beta-cristobalite SiO<sub>2</sub> (I-42d, tetragonal)
functional: evGW@r2SCAN
computed lowest direct bandgap: 10.14 eV
experiment: SiO2 (P42/mnm): optical gap 8.75 eV (single crystal, 290 K, optical absorption threshold)

PdAu<sub>3</sub> (Imm2, orthorhombic)
functional: EAM (force field)
volume: 16 Å^3/atom

TaSn (Cmmm, orthorhombic)
functional: WC
DOS within ~0.4 eV of E<sub>F</sub>: 0.538 states/eV per atom

TiSi<sub>3</sub>C<sub>4</sub> (P3m1, trigonal)
functional: mBEEF
electron effective mass: 0.93 m0

Sn<sub>2</sub>HfSiO<sub>6</sub> (R3, rhombohedral)
functional: SCAN
remark: doubtful: it includes the strain energy of another functional's geometry
enthalpy of formation: -2.5 eV atom⁻¹

Mg<sub>2</sub>Zn<sub>3</sub>S<sub>2</sub>Se<sub>3</sub> (R3m, rhombohedral)
functional: DFT-r2SCAN
m<sub>h</sub>* (harmonic average over directions): 0.461 m0

ordered CuS<sub>0.5</sub>Te<sub>0.5</sub> (P-4m2, tetragonal), +1.6% biaxial strain in the (100) plane
functional: DFT (LDA)
DOS within ~0.2 eV of E<sub>F</sub>: 0.652 states/eV per atom
mean Fermi velocity ⟨v<sub>F</sub>⟩: 4.556 10⁵ m/s
strain energy per atom: 2.259 meV/atom
average of the two in-plane principal stresses (tension taken as positive): 0.925 GPa

SrHfO<sub>3</sub> (R-3c, rhombohedral)
functional: DFT-HSE06
computed lowest direct bandgap: 5.803 eV
experiment: SrHfO3 (Pnma): band gap 6.1 eV (film, spectroscopic ellipsometry)

WPt4Al3 (P4/mmm)
functional: DFT-PBEsol
frequency of the lowest Γ-point optical mode (negative values denote imaginary frequencies): 38.71 cm⁻¹

CdGa<sub>4</sub>P<sub>4</sub>Se (R3m, rhombohedral)
functional: DFT-r2SCAN
volume: 22 Å^3/atom

Pb<sub>4</sub>ZnS<sub>4</sub>Se (R3m, rhombohedral)
functional: DFT (LDA)
electron effective mass: 0.67 m0

Rb2Li2TeSe (Imma), +1% uniaxial strain along [001]
functional: DFT-HSE06
computed lowest direct bandgap: 3.064 eV
strain energy per atom: 0.197 meV/atom
σ (uniaxial, tension positive): 0.209 GPa

SrMg<sub>2</sub>H<sub>6</sub> (P4/mmm, tetragonal), at 16 GPa
functional: optB86b-vdW
remark: without LO-TO splitting
maximum zone-center phonon frequency (no LO-TO splitting): 2356 cm⁻¹

Sr<sub>2</sub>Sc<sub>2</sub>O<sub>5</sub> (C2/m, monoclinic)
functional: MS-PBEl
remark: doubtful: it includes the strain energy of another functional's geometry
enthalpy of formation: -3.1 eV atom⁻¹

HfAuIn (Cmcm)
functional: rSCAN
remark: doubtful: it includes the strain energy of another functional's geometry
enthalpy of formation: -0.4 eV atom⁻¹

Cu3C (P6322)
functional: SG4
volume: 11 Å^3/atom

Cu4Hg2SiGeS8 (Pm), -0.5% uniaxial strain along [100]
functional: WC
computed lowest direct bandgap: 0.531 eV

HfCuSn (F-43m, cubic)
functional: DFT (LDA)
C<sub>44</sub>: 59.60 GPa
ν<sub>H</sub>: 0.298
polycrystalline longitudinal elastic wave velocity v<sub>l</sub>: 4.556 km/s
transverse elastic wave velocity in the polycrystal: 2.444 km/s
Debye temperature from elastic constants: 307.4 K

Ba<sub>4</sub>As<sub>2</sub>ClBr (P2/m, monoclinic), on the lattice of Sr4As2ClBr
functional: DFT-PBEsol
frequency of the lowest Γ-point optical mode (negative values denote imaginary frequencies): 33.47 cm⁻¹

Zn3N2 (P-3m1)
functional: r2SCAN+D3(BJ)
DOS within ~0.2 eV of E<sub>F</sub>: 0.025 states/eV per atom

Pd<sub>10</sub>ZnIn (C2/m, monoclinic)
functional: DFT-PBEsol
volume: 15 Å^3/atom

Ti3GaB (Cmcm)
functional: PET-OMAD-S (machine-learned potential)
compression modulus: 126 GPa

TiFe2Co2Au (Imm2), +2% biaxial strain in the (001) plane, other dimensions held
functional: DFT (LDA)
remark: doubtful
DOS within ~0.2 eV of E<sub>F</sub>: 0.841 states/eV per atom
degree of spin polarisation around E<sub>F</sub>: -44.22 %
maximum local spin moment: 2.309 Bohr magnetons

V<sub>2</sub>ZnPd<sub>5</sub> (I4/mmm, tetragonal)
functional: DFT-PBEsol
remark: without LO-TO splitting
maximum zone-center phonon frequency (no LO-TO splitting): 250 cm⁻¹

WMo3Te8 (Imm2), +3% biaxial strain in the (010) plane
functional: r2SCAN+SOC
computed lowest direct bandgap: 0.641 eV

Gd<sub>3</sub>ScO (Pm-3m, cubic), +2.4% biaxial strain in the (001) plane, other dimensions held
functional: DFT-HSE06
remark: not the ground state
computed energy band gap: 0.0 eV

LaPdGaSn (R3m, rhombohedral)
functional: PET-OMAD-S (machine-learned potential)
C<sub>44</sub>: 43.26 GPa
ν<sub>H</sub>: 0.337
polycrystalline longitudinal elastic wave velocity v<sub>l</sub>: 3.769 km/s
transverse elastic wave velocity in the polycrystal: 1.870 km/s
Debye temperature from elastic constants: 220.9 K

Ti<sub>4</sub>AgC<sub>2</sub>Sb (P-6m2, hexagonal)
functional: DFT-HSE06
DOS within ~0.2 eV of E<sub>F</sub>: 0.424 states/eV per atom

LaCuAl<sub>6</sub> (P4/mmm, tetragonal)
functional: DFT-r2SCAN
enthalpy of formation: -0.3 eV atom⁻¹

MgSO<sub>4</sub> (Pmn2<sub>1</sub>, orthorhombic)
functional: DFT-HSE06
computed energy band gap: 7.9 eV

CsSn<sub>4</sub>Bi<sub>3</sub> (P4/mmm, tetragonal)
functional: AM05
frequency of the lowest Γ-point optical mode (negative values denote imaginary frequencies): 21.97 cm⁻¹

Al<sub>2</sub>SSe<sub>2</sub> (Imm2, orthorhombic)
functional: PET-OMat-S (machine-learned potential)
compression modulus: 24 GPa